Simulation summary

GGA-PBE gives CsCl-type CsBr (Pm-3m, cubic) a V/N of 42.2 Å3/atom.
GGA-PBE predicts that Y2PCl3 (P4/mmm) (-1.5% biaxial strain in the (100) plane) has a V/N of 26.5 Å3/atom.
Experimentally, Li2GeO3 (Cmc21) has a volume of 10.66 Å³/atom (diffraction). rigid-ion Morse (force field) predicts that Li2GeO3 (Cmc21) has a V/N of 11.0 Å3/atom.
RPBE predicts that Mg2Hg3Te5 (Imm2) has a V/N of 36.5 Å3/atom.
r²SCAN+D3(BJ)-ATM+SOC gives tetragonal K1 Li1 O1 (I4/mmm, tetragonal) a V/N of 19.3 Å3/atom.
MACE-MPA-0 (machine-learned potential) predicts that monoclinic Al6 Nb1 Ti1 (C2/m, monoclinic) ((100)-plane biaxial strain: -2%) has a V/N of 15.0 Å3/atom.
rev-vdW-DF2 gives hexagonal Mo1 S4 V1 (P-6m2, hexagonal) (uniaxial strain ∥ [1-100]: -1%) a V/N of 17.3 Å3/atom.
GFN1-xTB (tight binding) gives hexagonal S1 Se1 Zr1 (P-6m2, hexagonal) (remark: doubtful: it relaxed to a cell whose proportions differ from the given one's by over 8%) a V/N of 22.4 Å3/atom.
PBE+D3(BJ) predicts that tetragonal Bi1 Cl2 Pr1 Te2 (P4mm, tetragonal) (uniaxial strain ∥ [110]: +0.5%) has a V/N of 27.4 Å3/atom.
AM05 predicts that tetragonal In2 Mo1 O6 Ti1 (P4/mmm, tetragonal) has a V/N of 12.1 Å3/atom.
SevenNet-0 (machine-learned potential) predicts that orthorhombic C1 Hf2 N2 Ti1 (Imm2, orthorhombic) has a V/N of 11.3 Å3/atom.
GGA-PBEsol gives InGaAl2N4 (P-6m2) (at 2 GPa) a V/N of 11.4 Å3/atom.
optB88-vdW predicts that monoclinic Ge3 O8 Sn1 (P2, monoclinic) (uniaxial strain ∥ [001]: -2%) has a V/N of 10.2 Å3/atom.
PBE+U predicts that rhombohedral Co1 Cu1 Mn3 O6 (R-3c, rhombohedral) has a V/N of 11.7 Å3/atom.
PBE+D3(BJ) predicts that Mg3ZnO4 (I4/mmm) has a V/N of 14.7 Å3/atom.
Measurements on unstrained Cd1 Ge1 O3 (C2/c) find a volume of 13.41 Å³/atom (diffraction). GGA-PBEsol predicts that rhombohedral Cd1 Ge1 O3 (R-3c, rhombohedral) ((0001)-plane biaxial strain: +2%) has a V/N of 10.7 Å3/atom.
rSCAN gives rhombohedral F6 Li1 Pt1 (R-3, rhombohedral) a V/N of 11.6 Å3/atom.
GFN1-xTB (tight binding) gives trigonal Mo1 S2 Se2 W1 (P3m1, trigonal) a V/N of 18.1 Å3/atom.
Experiment gives Ba2 Mn2 O1 Sb2 (P63/mmc) a volume of 27.50 Å³/atom (diffraction). MACE-MPA-0 (machine-learned potential) gives hexagonal Ba2 Mn2 O1 Sb2 (P63/mmc, hexagonal) a V/N of 28.9 Å3/atom.
PET-MAD-S 1.6 (machine-learned potential) predicts that SnSi3 (Fmm2) has a V/N of 24.8 Å3/atom.
GGA-PBEsol predicts that ScNbSi4 (I4/mmm) has a V/N of 17.1 Å3/atom.
PBEsol+U gives cubic Ca1 Co2 O4 (Fd-3m, cubic) a V/N of 10.6 Å3/atom.
Tersoff (force field) gives orthorhombic Ge1 Si1 (Imm2, orthorhombic) a V/N of 21.3 Å3/atom.
GGA-PBEsol gives trigonal C3 N3 Nb4 V2 (P3m1, trigonal) ((11-20)-plane biaxial strain: +2%) a V/N of 10.3 Å3/atom.
PET-OMAD-S (machine-learned potential) predicts that trigonal N6 Nb4 Ta1 Zr1 (P3m1, trigonal) (pressure: 20 GPa) has a V/N of 10.1 Å3/atom.
AM05 predicts that Ca4IBr7 (Cm) has a V/N of 34.2 Å3/atom.
GFN1-xTB (tight binding) gives InGa5As6 (P3m1) (-3% uniaxial strain along [0001]) a V/N of 23.9 Å3/atom.
In the lab, S (Fddd) shows a volume of 26.15 Å³/atom (293 K, diffraction). GGA-PBE gives trigonal S (P3121, trigonal) (remark: doubtful) a V/N of 34.0 Å3/atom.
Experimentally, unstrained CdCO3 (R-3c) has a volume of 11.39 Å³/atom (diffraction). r²SCAN gives otavite (CdCO3) (R-3c) (+0.75% biaxial strain in the (10-10) plane) a V/N of 11.7 Å3/atom.
PBE+D3(BJ) gives monoclinic Cl6 Pb1 Si1 (C2, monoclinic) (uniaxial strain ∥ [100]: +1.2%) a V/N of 28.2 Å3/atom.
PBEsol+D3 gives orthorhombic MgGeN2 ((001)-plane biaxial strain: -0.75%) a V/N of 11.8 Å3/atom.
In the lab, GaLaO3 (R-3c) shows a volume of 11.91 Å³/atom (diffraction). r²SCAN predicts that rhombohedral perovskite GaLaO3 has a V/N of 11.8 Å3/atom.